| formula | symmetry | case | theory | remark | result | experiment |
|---|---|---|---|---|---|---|
| YSi2VO8 | I-4m2 | on the lattice of InSi2VO8 | DFT-PBE | - | calculated electronic band gap 0.97 eV | - |
| rutile-type ZrO2 | P42/mnm | +1.2% biaxial strain in the (001) plane | DFT-PBE | without LO-TO splitting | maximum zone-center phonon frequency (no LO-TO splitting) 732 cm⁻¹ | unstrained ZrO2 (monoclinic, P21/c): highest zone-centre phonon = 753 cm⁻¹ (powder, Raman spectroscopy) |
| AlGe2TaO6 | Fm-3m | - | DFT-PBEsol | doubtful | directionally averaged hole effective mass (harmonic mean) 0.412 m0 | - |
| Ga₄Cl₇ | No. 166 | at 4 GPa | DFT-PBEsol | - | mean atomic volume 21.9 Å³ per atom | - |